First-principles data

At the optB88-vdW level, Al1 In1 N2 (space group P-4m2) shows a K0 of 149 GPa. According to MACE-MPA-0+D3(BJ) (machine-learned potential), Al1 In1 O3 (space group R3c) has a K0 of 173 GPa. According to MACE-MPA-0+D3(BJ) (machine-learned potential), Mg3 O8 Si2 Zn1 (space group P-3m1) has a K0 of 119 GPa. At the MACE-MPA-0 (machine-learned potential) level, anti-Ruddlesden-Popper Sr4Sb2O (space group I4/mmm) shows a K0 of 41 GPa. At the PET-MAD-S 1.6 (machine-learned potential) level, Ge1 Se1 Sn1 Te1 (space group R3m) (remark: doubtful: it relaxed to a cell whose proportions differ from the given one's by over 8%) shows a K0 of 26 GPa. According to PET-OMAD-S (machine-learned potential), InGa2Al2As5 (space group R3m) has a K0 of 62 GPa. At the PET-OMat-S (machine-learned potential) level, Mo1 Si4 W1 (space group Cmme) shows a K0 of 209 GPa. At the PBEsol level, O4 Ti1 Zr1 (space group Pmc2_1) shows a K0 of 43 GPa. In the lab, O4 Ti1 Zr1 (columbite-type (alpha-PbO2), disordered cations, Pbcn) shows a bulk modulus of 144 GPa (ceramic, 300 K, high-pressure x-ray diffraction). According to PET-OMat-S (machine-learned potential), In1 N2 Sc1 (space group P2/m) has a K0 of 178 GPa. According to SevenNet-0 (machine-learned potential), CdMgAlGa3O8 (space group R3m) has a K0 of 162 GPa. According to EAM (force field), Co3 Cu3 Ni4 (space group P3m1) has a K0 of 149 GPa. At the MACE-MPA-0 (machine-learned potential) level, La4 Sn3 (space group I-43d) shows a K0 of 37 GPa.